{"compound": "Mn13Ge2I24", "space_group": "P-3", "method": "r2SCAN+U+rVV10", "remark": "the magnetic order is undecided", "largest atomic moment [μB]": 4.62, "magnetisation [T]": 0.53, "lead of parallel spins over the best other order [meV per magnetic atom]": 0.0}
{"compound": "bixbyite-type vanadium sesquioxide", "method": "DFT-HSE06", "largest atomic moment [μB]": 1.54, "magnetisation [T]": 0.00, "lead of parallel spins over the best other order [meV per magnetic atom]": -12, "experiment": "ordered moment 0.4 μB (cubic bixbyite, for V, 4 K, neutron powder diffraction)"}
{"compound": "MnNi6Ir", "space_group": "Fm-3m", "method": "DFT-r2SCAN", "largest atomic moment [μB]": 3.72, "magnetisation [T]": 1.16, "size of the spin polarisation at Fermi level [%]": 59, "lead of parallel spins over the best other order [meV per magnetic atom]": 56}
{"compound": "Li3NiFeSc3O8", "space_group": "C2", "method": "r2SCAN+U", "largest atomic moment [μB]": 3.43, "magnetisation [T]": 0.00, "lead of parallel spins over the best other order [meV per magnetic atom]": -33}
{"compound": "double perovskite NaSm2IrO6", "method": "DFT-r2SCAN", "remark": "4f moments left out; the magnetic order is undecided", "largest atomic moment [μB]": 0.86, "magnetisation [T]": 0.18, "lead of parallel spins over the best other order [meV per magnetic atom]": -4}
{"compound": "V4CoNi3Cu4", "space_group": "P-1", "method": "DFT-r2SCAN", "largest atomic moment [μB]": 1.01, "lead of parallel spins over the best other order [meV per magnetic atom]": -22.6}
{"compound": "Ti2Nb4N3Cl5F", "space_group": "Cm", "method": "r2SCAN+D4", "remark": "the magnetic order is undecided", "largest atomic moment [μB]": 0.24, "magnetisation [T]": 0.03, "size of the spin polarisation at Fermi level [%]": 2, "lead of parallel spins over the best other order [meV per magnetic atom]": 0.0}
{"compound": "ScVC", "space_group": "C2/m", "method": "DFT-r2SCAN", "largest atomic moment [μB]": 0.53, "magnetisation [T]": 0.00, "size of the spin polarisation at Fermi level [%]": 0.00, "lead of parallel spins over the best other order [meV per magnetic atom]": -7}